Computed values

Crystal & Space group & Case & Method & Result & experimental value \\
\hline
Cl1 Cu3 S3 Te1 & R3m & shear strain of +1.5% between the [1-100] and [11-20] directions & DFT (PBEsol) & electron band mass 0.57 m_0 & - \\
wurtzite InP & - & - & r2SCAN meta-GGA & volume per atom 26 Å³/atom & InP (F-43m): volume = 25.41 Å³/atom (diffraction) \\